Simulation summary

## half-Heusler SnAuY
rev-vdW-DF2 results
polycrystalline longitudinal sound velocity: 3.974 km/s
transverse sound velocity v_t of the polycrystalline aggregate: 2.184 km/s
Θ_D (elastic): 246.8 K

## ScLiTl₂F₆ (Fm3̄m, no. 225), at 6 GPa
MACE-MPA-0 (machine-learned potential) results
polycrystalline longitudinal sound velocity: 3.800 km/s
transverse sound velocity v_t of the polycrystalline aggregate: 1.914 km/s
Θ_D (elastic): 266.4 K

## VTa₃C₄ (Pm3̄m, no. 221), on the lattice of Hf3VC4
SevenNet-0 (machine-learned potential) results
polycrystalline longitudinal sound velocity: 5.504 km/s
transverse sound velocity v_t of the polycrystalline aggregate: 2.853 km/s
Θ_D (elastic): 417.7 K

## CSi7 (P-4m2)
DFT (PBE) results
remark: doubtful: the k-mesh, or the interpolation on it, may be too coarse
polycrystalline longitudinal sound velocity: 8.437 km/s
transverse sound velocity v_t of the polycrystalline aggregate: 4.748 km/s
Θ_D (elastic): 604.5 K

## Pd₅Zr (F4̄3m, no. 216)
PET-OMat-S (machine-learned potential) results
polycrystalline longitudinal sound velocity: 4.788 km/s
transverse sound velocity v_t of the polycrystalline aggregate: 2.391 km/s
Θ_D (elastic): 313.0 K

## PtAg₃ (Pm3̄m, no. 221)
PET-OMat-S (machine-learned potential) results
polycrystalline longitudinal sound velocity: 3.659 km/s
transverse sound velocity v_t of the polycrystalline aggregate: 1.684 km/s
Θ_D (elastic): 219.6 K

## HfP (hafnium monophosphide) (Fm3̄m, no. 225)
PET-OMAD-S (machine-learned potential) results
polycrystalline longitudinal sound velocity: 4.908 km/s
transverse sound velocity v_t of the polycrystalline aggregate: 2.552 km/s
Θ_D (elastic): 328.1 K

## FeCaO₂ (P4/mmm, no. 123)
WC results
polycrystalline longitudinal sound velocity: 7.109 km/s
transverse sound velocity v_t of the polycrystalline aggregate: 4.228 km/s
Θ_D (elastic): 617.3 K

## ZrN (Fm-3m), on the lattice of TiN
MACE-MPA-0 (machine-learned potential) results
polycrystalline longitudinal sound velocity: 10.24 km/s
transverse sound velocity v_t of the polycrystalline aggregate: 4.825 km/s
Θ_D (elastic): 762.6 K
experiment: unstrained ZrN (B1, Fm-3m): Debye temperature 515 K (calorimetric, computed per mole of metal atoms only, low-temperature specific heat)

## SnPdZr (F4̄3m, no. 216)
MACE-MPA-0+D3(BJ) (machine-learned potential) results
polycrystalline longitudinal sound velocity: 4.812 km/s
transverse sound velocity v_t of the polycrystalline aggregate: 2.395 km/s
Θ_D (elastic): 289.8 K

## C15 Al₂Sc (Fd3̄m, no. 227)
PET-OMat-S (machine-learned potential) results
polycrystalline longitudinal sound velocity: 7.811 km/s
transverse sound velocity v_t of the polycrystalline aggregate: 4.889 km/s
Θ_D (elastic): 609.4 K

## Heusler InPd₂Sc
PET-OMat-S (machine-learned potential) results
polycrystalline longitudinal sound velocity: 4.310 km/s
transverse sound velocity v_t of the polycrystalline aggregate: 1.921 km/s
Θ_D (elastic): 246.9 K

## AlPdLi₂ (F4̄3m, no. 216)
PET-MAD-S 1.6 (machine-learned potential) results
polycrystalline longitudinal sound velocity: 4.912 km/s
transverse sound velocity v_t of the polycrystalline aggregate: 2.565 km/s
Θ_D (elastic): 354.0 K

## WTa (Cmmm, no. 65)
DFT (r2SCAN) results
polycrystalline longitudinal sound velocity: 4.436 km/s
transverse sound velocity v_t of the polycrystalline aggregate: 2.050 km/s
Θ_D (elastic): 268.1 K

## ordered Si₀.₅Ge₀.₅ (P6₃/mmc, no. 194)
DFT (PBEsol) results
polycrystalline longitudinal sound velocity: 5.002 km/s
transverse sound velocity v_t of the polycrystalline aggregate: 2.434 km/s
Θ_D (elastic): 312.8 K

## LiCaBi (F-43m)
MACE-MPA-0 (machine-learned potential) results
polycrystalline longitudinal sound velocity: 3.246 km/s
transverse sound velocity v_t of the polycrystalline aggregate: 1.727 km/s
Θ_D (elastic): 182.9 K

## Fe₂Ni (Fm3̄m, no. 225)
PET-OMat-S (machine-learned potential) results
polycrystalline longitudinal sound velocity: 4.211 km/s
transverse sound velocity v_t of the polycrystalline aggregate: 0.533 km/s
Θ_D (elastic): 76.21 K
experiment: Fe2Ni (alloy, Fm-3m): Debye temperature 372.7 K (from elastic constants, from ultrasonic elastic constants at 298 K)

## Ga3AlN4 (Pm)
DFT (PBEsol) results
polycrystalline longitudinal sound velocity: 7.883 km/s
transverse sound velocity v_t of the polycrystalline aggregate: 4.487 km/s
Θ_D (elastic): 664.7 K

## Cs₂ReCl₆ (cesium hexachlororhenate(IV)) (Fm3̄m, no. 225)
SevenNet-l3i5 (machine-learned potential) results
polycrystalline longitudinal sound velocity: 1.881 km/s
transverse sound velocity v_t of the polycrystalline aggregate: 0.950 km/s
Θ_D (elastic): 98.43 K

## CdZnAl4O8 (F-43m)
MACE-MPA-0+D3(BJ) (machine-learned potential) results
polycrystalline longitudinal sound velocity: 7.724 km/s
transverse sound velocity v_t of the polycrystalline aggregate: 3.979 km/s
Θ_D (elastic): 614.3 K

## In₂RhLi (Fm3̄m, no. 225)
PET-OMat-S (machine-learned potential) results
polycrystalline longitudinal sound velocity: 3.963 km/s
transverse sound velocity v_t of the polycrystalline aggregate: 1.960 km/s
Θ_D (elastic): 252.9 K

## SnRbCsI₆ (F4̄3m, no. 216)
PBE+D3(BJ) results
remark: doubtful
polycrystalline longitudinal sound velocity: 1.976 km/s
transverse sound velocity v_t of the polycrystalline aggregate: 0.945 km/s
Θ_D (elastic): 90.27 K

## HgLiP (F4̄3m, no. 216)
r2SCAN+D3(BJ) results
remark: doubtful
polycrystalline longitudinal sound velocity: 3.939 km/s
transverse sound velocity v_t of the polycrystalline aggregate: 2.257 km/s
Θ_D (elastic): 281.7 K

## B2 LaMg (Pm-3m)
DFT (PBE) results
polycrystalline longitudinal sound velocity: 3.794 km/s
transverse sound velocity v_t of the polycrystalline aggregate: 2.194 km/s
Θ_D (elastic): 230.6 K